DFT results

| compound | symmetry | case | experiment | method | remark | result |
|---|---|---|---|---|---|---|
| CCoTS | I4̄2m | - | - | HSE06+D3 | D3 may have made this false | calculated band gap 1.80 eV |
| Hf2SnC MAX phase | P63/mmc | - | - | MS2 | - | enthalpy of formation -0.79 eV/atom |
| NaBH4 | P42/nmc | - | - | PBE+D3 | - | orientation-averaged shear modulus G 13.0 GPa; polycrystalline elastic modulus E 33.0 GPa; aggregate Poisson's ratio 0.265 |
| EuIr2Si2 | I4/mmm | - | a = 4.074, c = 10.108 Å (diffraction) | DFT-LDA | - | a-axis lattice constant 4.042 Å; c-axis lattice parameter 9.991 Å |
| corundum-type titanium sesquioxide | - | - | - | MS2 | - | magnetization M 0.00 μB/atom |
| tetragonal ADA (ADA) | - | - | a = 7.694 Å (298 K) | revTPSS | - | a-axis lattice constant 7.602 Å; c-axis lattice parameter 8.233 Å |
| lanthanum hexaboride | Pm3̄m | - | bulk modulus 170 GPa (200 K, from elastic constants) | r²SCAN+rVV10 | - | bulk modulus 183 GPa |
| Cs3Nb2AsSe11 | Cc | on the r2SCAN+rVV10 structure | - | r²SCAN+rVV10 with independent particles and HSE06's gap, where absorption reaches 1 per μm | by direct transitions alone, 0.12 eV above the indirect gap | calculated opt. band gap 2.05 eV |